DFT results

According to PBEsol, AgGaO2 (silver gallium oxide) (space group I-42d, no. 122) (remark: without LO-TO splitting) has a maximum zone-center phonon frequency (no LO-TO splitting) of 716 cm⁻¹. In the lab, AgGaO2 (3-layer polytype, R-3m) shows a highest zone-centre phonon of 674 cm⁻¹ (powder, Raman).
At the PBEsol level, Na2MgI4 (space group I4/mmm, no. 139) (remark: without LO-TO splitting) shows a maximum zone-center phonon frequency (no LO-TO splitting) of 214 cm⁻¹.
At the PET-OMAD-S (machine-learned potential) level, Ta2NbRu (space group P4/mmm) (-0.75% biaxial strain in the (100) plane) (remark: without LO-TO splitting) shows a maximum zone-center phonon frequency (no LO-TO splitting) of 245 cm⁻¹.
According to MACE-MPA-0 (machine-learned potential), MgCuGa (space group I4mm, no. 107) (remark: doubtful: it relaxed to a cell whose proportions differ from the given one's by over 8%; without LO-TO splitting) has a maximum zone-center phonon frequency (no LO-TO splitting) of 201 cm⁻¹.
At the PBEsol level, ordered Mg0.5Zn0.5SiSb1.5P0.5 (space group P1, no. 1) (+0.8% [001] uniaxial strain) (remark: without LO-TO splitting) shows a maximum zone-center phonon frequency (no LO-TO splitting) of 424 cm⁻¹.
According to PBEsol, BaSrSeSO8 (space group P3m1) (+1% biaxial strain in the (10-10) plane) (remark: without LO-TO splitting) has a maximum zone-center phonon frequency (no LO-TO splitting) of 1133 cm⁻¹.
At the PET-MAD-S 1.6 (machine-learned potential) level, AuCu2SbS4 (space group I-42m) (+2% uniaxial strain along [001]) (remark: without LO-TO splitting) shows a maximum zone-center phonon frequency (no LO-TO splitting) of 315 cm⁻¹.
According to PET-OMat-S (machine-learned potential), AuAg2Zn (space group I-4m2, no. 119) (remark: without LO-TO splitting) has a maximum zone-center phonon frequency (no LO-TO splitting) of 156 cm⁻¹.